Computed values

crystal  space group  case  experimental value  theory  theoretical energy band gap [eV]
NiAgCu2  R3m  -  -  DFT-PBEsol  0.00
ordered CaAs$_{1.75}$P$_{0.25}$  Cm, #8  -  -  DFT-r2SCAN  0.00
(10$\bar{1}$0)-oriented InSr$_3$O surface  P6$_3$/mmc, #194  12.6 Å slab  -  mBEEF  0.00
Pt$_2$SnO$_6$  C2/m, #12  -  -  HSE06+D3  3.28
SnFBr  P2$_1$/m, #11  nanosheet, 3L  -  DFT-HSE06  4.18
CaZnGe  P-62m  (10-10) surface, 11.9 Å film  -  DFT-r2SCAN  0.00
(001)-oriented Pt$_4$CaGe$_2$ surface  P4$_2$/mnm, #136  7.9 Å slab  -  DFT-r2SCAN  0.00
Mn2Fe2PdNi3  P4/mmm  (110) surface, 3.7 Å film  -  DFT-r2SCAN  0.00
(11$\bar{2}$0)-oriented BiSnAu$_2$ surface  P$\bar{6}$m2, #187  8.9 Å slab  -  HISS  0.00
(0001)-oriented elemental ruthenium surface  R$\bar{3}$m, #166  4.3 Å slab  bulk Ru (P63/mmc): band gap 0 eV (a metal, no gap)  rev-vdW-DF2  0.00
(11$\bar{2}$0)-oriented BiCsSTe surface  R3m, #160  6.5 Å slab  -  DFT-r2SCAN  1.44
(010)-oriented MoTa$_3$ surface  Immm, #71  6.9 Å slab  -  DFT-HSE06  0.00
ZnBe$_2$Te$_3$  Cc, #9  -  -  DFT-HSE06  2.75
(100)-oriented HfCa$_2$O$_4$ surface  Pbam, #55  8.5 Å slab  -  HISS  3.99
Al$_3$IrLa  -  (100)-cut slab, thickness of about 9 Å, with substitution of the outermost Al by Ge  -  HISS+SOC  0.00
VScSb  -  (001)-cut slab, roughly 13 angstroms thick, using the ordered phase's crystallographic axes, outermost scandium atoms replaced by hafnium  -  DFT-PBEsol  0.00
In$_2$Sc$_3$Mg  -  (110)-cut slab, thickness of about 8 Å, with substitution of the outermost In by Ga  -  DFT-r2SCAN  0.00
VAgK$_2$S$_4$  Fddd, #70  -  -  DFT-HSE06  2.37
(100)-oriented anti-Ruddlesden-Popper Na$_4$OI$_2$ surface  -  11.6 Å slab  -  DFT-HSE06  3.30
Mo$_5$V$_4$Ta  P4/mmm, #123  -  -  DFT-HSE06  0.00
(001)-oriented ZnCaP surface  C2/m, #12  6.3 Å slab  -  DFT-r2SCAN  1.18
(110)-oriented Ni$_3$Ti$_2$Si$_4$ surface  Cmce, #64  7.0 Å slab  -  DFT-HSE06  0.00
Cu3NiTe2Se2  Cmm2  -  -  PBEsol+DMFT  0.00
NbWMo  I4mm  -  -  DFT-HSE06  0.00
InAl4PSb4  I-4  (100) surface, 14.4 Å film  -  DFT-HSE06  0.92
(0001)-oriented Ga$_2$Mg surface  P6$_3$/mmc, #194  10.2 Å slab  -  DFT-HSE06  0.00
Sn$_2$Zn$_2$Sr$_3$  Immm, #71  -  -  DFT-HSE06  0.00
CsH  P63/mmc  (10-10) surface, 11.2 Å film  CsH (Fm-3m): band gap 4.4 eV (at zero pressure)  DFT-HSE06  2.34
tetragonal Ru$_2$Ge$_3$  -  -  band gap 0.34 eV (tetragonal high-temperature phase, high-temperature phase, gap derived from resistivity, resistivity vs temperature)  DFT-HSE06  0.89
Pd4Se3S5  P3m1  -  -  rVV10  0.00
(11$\bar{2}$0)-oriented CuSrGe surface  P6$_3$/mmc, #194  4.1 Å slab  -  DFT-HSE06  0.00
Mg2HfGeO6  R3  -  -  DFT-r2SCAN  4.80